[PBEsol] B33 CuZr, ε_biax = +1.5% in the (100) plane: volume = 17 Å³/atom
[PBE+D3(BJ)] tetragonal AgBiO2 in #99, under 6 GPa pressure: volume = 14 Å³/atom
[r2SCAN] hexagonal Ba3MnV2O9 in #194: net moment = 0.3 μB/atom
[r2SCAN] hexagonal Pb3Si in #187: density of states within about 0.2 eV of the Fermi level = 0.537 states/eV per atom
[PBE] tetragonal MgZnO2 in #115, ε_biax = +0.5% in the (001) plane: lowest optical phonon at the zone centre (negative if imaginary) = 182.7 cm⁻¹
[PBE] monoclinic Mg2Zn2STe3 in #6 (remark: doubtful: it includes the strain energy of another functional's geometry): energy of formation = -0.7 eV/atom
[GFN1-xTB (tight binding)] Al2PAs in R3m, +1.2% biaxial strain in the (0001) plane: energy relative to the unstrained cell = 2.719 meV/atom, mean in-plane stress, positive in tension = 1.654 GPa
[PBEsol] GaAl4PAs4 in R3m, +2% biaxial strain in the (0001) plane, other dimensions held: calculated smallest direct gap = 0.947 eV
[r2SCAN] Bi2Se3, sheet: ionization energy = 6.2 eV
[LDA] SnGeSe2, two-dimensional (2D) nanosheet, biaxially strained in plane by +1.2%: ionization energy = 4.9 eV
[r2SCAN] tetragonal YLuP4C4 in #83: density = 4.653 g/cm³, mean distance to the nearest neighbour = 1.918 Å, lattice constant a = 6.655 Å, lattice constant c = 3.511 Å, mean distance from the P site to its 3 nearest neighbours = 2.117 Å
[PBEsol] orthorhombic Mg2TaSb3O12 in #35: energy of formation = -2.1 eV/atom
[GFN1-xTB (tight binding)] monoclinic SnGeSi4N8 in #6: mean electron mass = 1.51 m_e
[PBE] Li2TiWO6 in R3: hole mass (harmonic mean over directions) = 1.903 m_e
[MACE-MPA-0 (machine-learned potential)] orthorhombic Na2In2O3Se in #44: lowest optical phonon at the zone centre (negative if imaginary) = 68.50 cm⁻¹
[LDA] Cd2SeTe in R3m: shear modulus (Hill average) = 14.57 GPa, Young's modulus (Hill average) = 40.08 GPa, energy relative to the P-4m2 structure = 3.88 meV/atom
[PBEsol] hexagonal PdRuSi in #189, ε_biax = +2% in the (0001) plane: density of states within about 0.2 eV of the Fermi level = 0.913 states/eV per atom, spin polarisation near the Fermi level = -8.06 %, largest spin moment on one atom = 0.233 μB, energy relative to the unstrained cell = 7.138 meV/atom, mean in-plane stress, positive in tension = 4.192 GPa
[EAM (force field)] orthorhombic TiW in #65, uniaxial strain ε = +3% along [010]: energy relative to the unstrained cell = 11.25 meV/atom, uniaxial stress, positive in tension = 7.112 GPa
[rev-vdW-DF2] trigonal VMoSe3Te in #156, at the lattice parameters of WMoSe3Te: net moment = 0.1 μB/atom
[PBE] TiHfCN in R3m (remark: doubtful: it includes the strain energy of another functional's geometry): energy of formation = -1.3 eV/atom
[LAK] cubic HfPtSi in #216, uniaxial strain ε = +1% along [001]: volume = 19 Å³/atom; vs experimental value: unstrained HfPtSi (Pnma): volume = 15.91 Å³/atom (diffraction)
[r²SCAN+D3(BJ)] BN, two-dimensional (2D) nanosheet: mean in-plane Young's modulus of the sheet = 290.4 N/m
[GLLB-SC] hexagonal InNbC2 in #186, ε_biax = -4.5% in the (0001) plane (remark: doubtful): mean electron mass = 0.39 m_e
[PBE] rhombohedral Sc3GaAl4N8 in #166: lattice constant a = 6.049 Å, lattice constant c = 14.83 Å, density = 4.501 g/cm³, mean distance to the nearest neighbour = 2.103 Å